Computed values

ordered Sc0.5Al0.5N in P3m1, no. 156 by PBEsol -> static relative permittivity 12
Mg2Co5NiB2 in P4/mbm, no. 127 by PBE -> cell volume per atom 11 Å³/atom
Au2CuSn3 in C2/m, no. 12, -1% uniaxial strain along [010] by PBEsol -> calculated electronic band gap 0.0 eV
NbMo in Cmmm, no. 65 by PBE -> near-Fermi-level density of states (DOS, window half-width ≈ 0.2 eV) 0.682 states/eV per atom
Si-III, -1.5% biaxial strain in the (001) plane by SCC-DFTB (tight binding) -> cell volume per atom 18 Å³/atom; vs experimental value: unstrained Si (Ia-3): volume = 18.26 Å³/atom (diffraction)
ordered Hf0.5Ti0.5Se2 in P2_1/m, no. 11 by MACE-MPA-0 (machine-learned potential) -> lowest zone-center optical phonon frequency (negative if imaginary) 53.88 cm^-1
In2Si2O7 in C2/m, no. 12, +2% biaxial strain in the (001) plane, other dimensions held by PBEsol -> effective mass of electrons 0.34 m_0
AlAs in P63mc, on the lattice of AlP by HSE06@PBE -> calculated electronic band gap 2.3 eV; vs experimental value: unstrained AlAs (F-43m): band gap = 2.2 eV (0 K)